First-principles data

- tetragonal WSi2 in I4/mmm, interstitial B: r2SCAN meta-GGA binding energy for single-B insertion -3.05 eV, excess volume of the cell with one added B atom over the pristine cell 7.7 Å3, difference in total cell magnetic moment (with minus without one interstitial B atom) 0.00 μB
- Bi2O7Si2 in C2/m: r2SCAN meta-GGA static dielectric constant ε0 17.8
- Au10SrZn2(010) surface in Fmmm: r2SCAN meta-GGA surface energy per unit area 0.86 J/m²
- Os35RuSi36Tb18 in C2: r2SCAN meta-GGA ΔHf -0.80 eV per atom
- La23HgAl72 in P-6m2: GGA-PBEsol magnetic moment per atom 0.00 μ_B/atom
- LiVP4O12·6H2O in C2/c: r²SCAN+rVV10 cell volume per atom 9.4 A^3/atom
- β-sodium aluminate: r²SCAN+rVV10 density 2.80 g/cm³, energy relative to competing phases -95 meV/atom, crystal binding energy relative to isolated atoms 5.49 eV per atom [experimental value: density 2.693 g/cm³ (β)]
- zinc-blende InP in F-43m: derived from HSE06, and from the study of doping limits (r²SCAN+rVV10, against HSE06's band edges) energy difference between the n-type and p-type doping limits 2.71 eV
- Ti(SO3)2 in Pa-3, no spin: HSE06 hybrid DFT theoretical bandgap 3.30 eV
- bismuth monotelluride in P-3m1: vdW-DF-cx cell volume per atom 33.9 A^3/atom [experimental value: volume 33.89 Å³/atom (diffraction)]
- CaHf15Si16 in Cm: GGA-PBEsol cell volume per atom 16.9 A^3/atom
- FeCoPt2 in P4/mmm: r2SCAN meta-GGA magnetic moment per atom 1.49 μ_B/atom
- tin disulfide in Fd-3m, interstitial Fe: r²SCAN, against HSE06's band edges ionization energy of the deepest defect level, measured from the nearer band edge 1.02 eV
- Bi2Sr2Te5 in P-3m1: HSE06 hybrid DFT theoretical direct gap Eg^dir 1.01 eV, theoretical Eg^SOC 0.00 eV
- Nd4PTe3 in Cmmm: r2SCAN meta-GGA bulk modulus B 64 GPa
- lanthanum formate in R3m: evGW0 theoretical bandgap 8.77 eV
- Ca6HI2N3 in P-3m1: the study of doping limits (r²SCAN, against HSE06's band edges) p-type pinning level E_pin − E_VBM 1.86 eV
- C3Ta2Ti in Immm, dilute limit of Cd doping: r2SCAN meta-GGA enthalpy of dissolution per Cd atom 4.18 eV, ΔH_sol(Cd) at saturation 4.18 eV, Cd solute misfit volume ΔV 6.4 Å3
- YTaB4 in P6/mmm: r2SCAN meta-GGA elongation of the crystal's equilibrium form 1, flatness of the equilibrium crystal habit 1.03, dominant facet family's share of the equilibrium crystal shape (ECS) area 47 %, weighted surface energy of the Wulff shape 2.595 J/m², formation energy ΔEf for a 5 nm crystallite -0.580 eV per atom, sphericity Ψ of the equilibrium particle shape 0.96
- Bi8Ca8GaSe32Y7 in Cm: HSEsol density 5.54 g/cm³
- BeFO4PRa in Cc: r²SCAN+rVV10 magnetic moment per atom 0.00 μ_B/atom
- rock-salt SnAs in Fm-3m: r2SCAN meta-GGA bulk modulus B 72 GPa
- Ba3Ga3SbSi2O14 in P321: HSE06 hybrid DFT cell volume per atom 14.2 A^3/atom
- BaCu2GeTe4 in Ama2: r²SCAN+rVV10 density 5.81 g/cm³, energy relative to competing phases 61 meV/atom, crystal binding energy relative to isolated atoms 3.63 eV per atom
- Ga2S2Te in Cc: r2SCAN meta-GGA (remark: no self-trapped carrier was found) hole self-trapping energy 0.00 eV
- V2Rh5Ge in Pbam, (041) surface: r2SCAN meta-GGA workfunction 4.80 eV
- strontium zirconium selenide(101) surface in Pnma: r2SCAN meta-GGA VBM depth below vacuum 5.58 eV
- Bi2O6Sr in P-31m: r2SCAN meta-GGA density 6.92 g/cm³, energy relative to competing phases 21 meV/atom, crystal binding energy relative to isolated atoms 4.09 eV per atom
- CsCaP in P4/nmm: r2SCAN meta-GGA magnetic moment per atom 0.00 μ_B/atom
- lead aluminate in Ama2: an optimally tuned hybrid (PBE-based) optimally tuned short-range exact-exchange fraction 31.3 %, spatial spread of the Wannier orbital on which the hybrid functional is tuned 1.38 Å²
- Nb5N6 in P63/mcm, dilute In solute: r2SCAN meta-GGA enthalpy of dissolution per In atom 1.58 eV, ΔH_sol(In) at saturation 1.58 eV, In solute misfit volume ΔV 3.4 Å3
- CsScW2O8 in P-3m1: HSE06 hybrid DFT theoretical direct gap Eg^dir 5.82 eV, theoretical Eg^SOC 5.72 eV